First-principles data

formula & space group & system & method & remark & highest phonon wavenumber at q = 0 (without LO–TO splitting) [cm-1] & experiment \\
\hline
tetragonal Ba2IrHgN & P4/mmm & - & MACE-MPA-0 (machine-learned potential) & without LO-TO splitting & 436 & - \\
Co$_6$GaAl$_5$ & Cmmm, No. 65 & - & SevenNet-0 (machine-learned potential) & without LO-TO splitting & 348 & - \\
NbNiMo$_4$ & Cmmm, No. 65 & - & SevenNet-0 (machine-learned potential) & without LO-TO splitting & 214 & - \\
Cl & Cmce, No. 64 & at 6 GPa & HSE06+D3 & without LO-TO splitting & 549 & Cl (Cmce) at ambient pressure: highest zone-centre phonon = 540 cm⁻¹ (15 K, Raman spectroscopy) \\
BaIn$_6$Pb$_2$ & P4/mmm, No. 123 & - & DFT-PBEsol & without LO-TO splitting & 112 & - \\
Pd$_6$AgAl$_2$ & Fmmm, No. 69 & - & DFT-PBEsol & without LO-TO splitting & 292 & - \\
Ba$_2$Ag$_2$ZnO$_2$Se$_2$ & I4/mmm, No. 139 & - & DFT-PBEsol & without LO-TO splitting & 374 & - \\
Rh$_7$Au & Fm$\bar{3}$m, No. 225 & - & DFT-PBEsol & without LO-TO splitting & 245 & - \\
NaCrSe2 & P-3m1 & - & PET-OMat-S (machine-learned potential) & without LO-TO splitting & 257 & - \\
PdAl$_3$Bi$_3$ & I4mm, No. 107 & - & PET-MAD-S 1.6 (machine-learned potential) & without LO-TO splitting & 315 & - \\
Ti$_2$GeN & R$\bar{3}$m, No. 166 & - & hybrid DFT (HSE06) & without LO-TO splitting & 623 & - \\
SrCuMnGe$_2$ & I$\bar{4}$m2, No. 119 & - & hybrid DFT (HSE06) & without LO-TO splitting & 225 & - \\
ReMn$_2$Ga & Fm$\bar{3}$m, No. 225 & - & AM05 & without LO-TO splitting & 315 & - \\
VMoNi$_8$ & Pmmm, No. 47 & - & SevenNet-l3i5 (machine-learned potential) & without LO-TO splitting & 276 & - \\
Ni$_2$InCuSn$_4$ & P$\bar{3}$m1, No. 164 & - & SevenNet-l3i5 (machine-learned potential) & without LO-TO splitting & 209 & - \\
tetragonal LaGeO2Br & I4mm & - & SevenNet-l3i5+D3(BJ) (machine-learned potential) & without LO-TO splitting & 428 & - \\
Ga$_6$P$_2$AsSb$_3$ & P3m1, No. 156 & - & SevenNet-l3i5 (machine-learned potential) & without LO-TO splitting & 326 & - \\
Ag$_8$Al & I4/mmm, No. 139 & - & EAM (force field) & without LO-TO splitting & 215 & - \\
Ir3Au & I4/mmm & - & DFT-PBEsol & without LO-TO splitting & 198 & - \\
MoAg$_2$Co & Cmcm, No. 63 & - & MACE-MPA-0 (machine-learned potential) & without LO-TO splitting & 221 & - \\
ordered Sn$_{0.125}$Si$_{0.875}$ & I$\bar{4}$2m, No. 121 & lattice fixed to that of GeSi$_7$ & DFT (r2SCAN) & without LO-TO splitting & 544 & - \\
BaNaBiS$_3$ & P2$_1$/m, No. 11 & - & MACE-MPA-0 (machine-learned potential) & without LO-TO splitting & 275 & - \\
Ga$_2$S$_2$Te & Immm, No. 71 & - & WC & without LO-TO splitting & 296 & - \\
Pd$_6$Pt & C2/m, No. 12 & - & MACE-MPA-0 (machine-learned potential) & without LO-TO splitting & 186 & - \\